First-principles data

When AlCu in R-3m, rhombohedral is calculated with PBE, the heat of formation is -0.12 eV/atom. In experiments on AlCu (C2/m), the formation enthalpy is -9.8 kcal/mol (298 K).

When Ni2PtPd3Si3 in Amm2 is calculated with PBE, the heat of formation is -0.53 eV/atom.

When a 2D slab of GeSSe in P3m1, trigonal (1 monolayer) is calculated with TPSS (remark: doubtful: it includes the strain energy of another functional's geometry), the heat of formation is -0.19 eV/atom.

When NaAgClBr in R3m, rhombohedral is calculated with LDA (remark: doubtful: it includes the strain energy of another functional's geometry), the heat of formation is -1.13 eV/atom.

When ordered GaSe0.5S0.5 in P-3m1, trigonal is calculated with PBE+D3(BJ), the heat of formation is -0.63 eV/atom.

We ran PET-MAD-S 1.6 (machine-learned potential) on Ta2WMo2 in C2/m and found that its heat of formation is -0.08 eV/atom.

When Mg3Cd2Be3S8 in Cmm2, orthorhombic is calculated with PET-OMat-S (machine-learned potential), the heat of formation is -1.02 eV/atom.

When TiVO4 in P21/m, monoclinic is calculated with revTPSS (remark: doubtful: it includes the strain energy of another functional's geometry), the heat of formation is -2.57 eV/atom.

When NaMoO3 in R-3c, rhombohedral is calculated with PBEsol, the heat of formation is -2.14 eV/atom.

We ran PBE+D3(BJ) on In2SeS in Pmn21 (remark: doubtful: it includes the strain energy of another functional's geometry) and found that its heat of formation is -0.53 eV/atom.

We ran rev-vdW-DF2 on 1T-TaS2 and found that its heat of formation is -1.18 eV/atom. Measurements on TaS2 (P63/mmc) find a formation enthalpy of -354 kJ/mol (powder, Kubaschewski's thermochemical tables).

We ran SevenNet-l3i5+D3(BJ) (machine-learned potential) on ordered Ba0.25Sr0.75F2 in C2/m, monoclinic and found that its heat of formation is -4.03 eV/atom.

We ran r2SCAN on Pt4Bi3Sb5 in R3, rhombohedral and found that its heat of formation is -0.42 eV/atom.

We ran WC on TaWN2 in Pmn21, orthorhombic (remark: doubtful: it includes the strain energy of another functional's geometry) and found that its heat of formation is -0.74 eV/atom.

When YGaAlN3 in Cm, monoclinic is calculated with revPBE, the heat of formation is -1.15 eV/atom.

We ran LDA on Ge2Bi2Te5 in Cm, monoclinic and found that its heat of formation is -0.09 eV/atom. When Ge2Bi2Te5 (P-3m1) is measured, the formation enthalpy is -210 kJ/mol, or -0.2418 eV/atom (powder, 298 K, EMF of concentration cells).